Calculated properties

r²SCAN+rVV10 predicts that K3PO2S2 in Cmc21, orthorhombic has a computed bandgap energy of 3.1 eV.
the Bethe-Salpeter equation (on r²SCAN's bands) predicts that LiGeBr3 in R3c, rhombohedral (gap: HSE06) has a lowest singlet exciton binding energy from the Bethe–Salpeter equation of 0.645 eV, an energy offset ΔE of the lowest optically bright exciton from the lowest singlet state of 0.000 meV, a total oscillator strength density of the lowest-lying bright exciton of 2.59 per nm³, a lowest bright exciton oscillator strength for optimally polarised light of 3.9 per nm³ and a singlet–triplet exchange splitting of the lowest exciton of 657.0 meV.
r²SCAN+rVV10 predicts that CdSb8As in R3m, rhombohedral has a mass density of 6.73 g/cm³, an E_hull (compound itself excluded from the hull) of 74 meV atom⁻¹, a cohesive energy per atom of 2.63 eV per atom and a DOS at the Fermi level of 0.28 per eV per atom.
GGA-PBEsol gives TlAg4Te3 in P4/mmm, tetragonal a mass density of 8.33 g/cm³ and a DOS at the Fermi level of 0.31 per eV per atom.
GGA-PBEsol predicts that SrPt3P in P4mm has an Allen–Dynes logarithmic average frequency of 10.8 meV, a clean-limit London penetration depth of 57 nm, a ξ_clean of 60 nm, a Fermi-surface variation of the superconducting energy gap Δ of 91 % and a product λ⟨ω²⟩ of EPC constant and mean square phonon frequency of 240 meV².
r²SCAN gives RbTaB2O6 in Ima2, orthorhombic (remark: without LO-TO splitting) a highest-frequency Γ mode without LO–TO splitting of 1438 1/cm.
GGA-PBE gives K3I2 in P-3m1, trigonal an E_form of -1.2 eV per atom.
r²SCAN predicts that Mg2RhAl in F-43m has a ⟨ε2^inter⟩ (λ = 800–2500 nm) of 15.6, a ⟨σ_abs⟩/V over the 700–1350 nm band for a small sphere in H₂O of 9.1 μm² per μm³ and a ⟨σ_abs⟩/V over the 400–700 nm band for a small sphere in H₂O of 20.0 μm² per μm³.
the Bethe-Salpeter equation (on r²SCAN's bands) gives dilithium imide (Li2NH) in P21/m, monoclinic a lowest singlet exciton binding energy from the Bethe–Salpeter equation of 0.543 eV, an energy offset ΔE of the lowest optically bright exciton from the lowest singlet state of 0.000 meV, a total oscillator strength density of the lowest-lying bright exciton of 1.52 per nm³, a lowest bright exciton oscillator strength for optimally polarised light of 4.6 per nm³ and a singlet–triplet exchange splitting of the lowest exciton of 133.8 meV.
DD-r²SCANH with spin-orbit coupling predicts that HgSnS3 in C2221, orthorhombic has a computed bandgap energy of 2.3 eV.
r²SCAN predicts that ordered K0.5Na0.5IO3 in R3, rhombohedral has a mass density of 4.02 g/cm³, an E_hull (compound itself excluded from the hull) of 18 meV atom⁻¹ and a cohesive energy per atom of 3.11 eV per atom.
r²SCAN+rVV10 predicts that tetragonal RbCrF3 perovskite has a largest atomic magnetic moment of 3.08 μ_B, a magnetization of 0.00 T and an E(lowest non-FM order) − E(FM) of -5 meV per magnetic atom.
r²SCAN+rVV10 predicts that HgPSe2S in P-1, triclinic has a V/N of 26 Å³/atom.
r²SCAN, for the best-conducting or the mean polarisation gives Th2IrC2 in I4/mmm, tetragonal an energy of the lowest-lying plasmon mode for the most conducting or the mean polarization of 5.87 eV.
r²SCAN+rVV10 with independent particles and HSE06's gap, at 589 nm gives SnNbCl7 in Cm a birefringence Δn at 589 nm for a photon energy below the direct gap of 3.353 and a refractive index n at 589 nm (below the direct band gap) of 3.71.
r²SCAN+rVV10 predicts that CsGa7 in R-3m, rhombohedral has a V/N of 23 Å³/atom. As measured, it has a volume of 22.97 Å³/atom (diffraction).
r²SCAN+rVV10, from the Fermi surface predicts that MoPoTe2 in Pmm2 has a ⟨ωp⟩ of 4.29 eV.
r²SCAN predicts that BaIr2P2 in I4/mmm has a width of the photon-energy interval showing hyperbolic behaviour of 0.00 eV, a chroma in the L*a*b* color space of 5, a CIELAB lightness of 67, an a* of 1, a CIE 1976 colour parameter b* of 5 and a lowest of the three principal plasma energies of 4.11 eV.
r²SCAN predicts that A15 V3Ir in Pm-3n, cubic has a mass density of 10.65 g/cm³, an E_hull (compound itself excluded from the hull) of -146 meV atom⁻¹, a cohesive energy per atom of 5.85 eV per atom and a DOS at the Fermi level of 0.45 per eV per atom.
r²SCAN gives Sr(HF)2(HF2)F in Pcca, orthorhombic a computed bandgap energy of 8.3 eV.
r²SCAN+rVV10 predicts that NaGe2HO in P-3m1, trigonal has a mass density of 3.65 g/cm³, an E_hull (compound itself excluded from the hull) of 156 meV atom⁻¹ and a cohesive energy per atom of 3.61 eV per atom.
r²SCAN gives Rb3GaTe3 in P63/m, hexagonal a highest Γ-point phonon frequency without LO–TO splitting of 242 1/cm, a position of the strongest IR band of 242 1/cm, a relative contribution of the strongest band to the total infrared intensity of 53 %, an integrated molar absorption coefficient of the strongest IR line of 264 km/mol per formula unit and a volume-normalised total infrared band strength of 1.43 km/mol per Å³.
GGA-PBEsol gives potassium sulfocyanate (KSCN) in Ima2, orthorhombic a piezoelectric coefficient e33 along the direction of its maximum of 0.30 C m⁻², a piezoelectric d coefficient for hydrostatic loading of 7.6 pC/N, a minimum principal piezoelectric strain coefficient for a field along the polar axis of -4.5 pC/N and a maximum effective transverse piezoelectric coefficient e31,f of 0.40 C m⁻².
r²SCAN+rVV10, for the best-conducting or the mean polarisation gives pyrite-type PtBi2 in Pa-3 an energy of the lowest-lying plasmon mode for the most conducting or the mean polarization of 14.52 eV.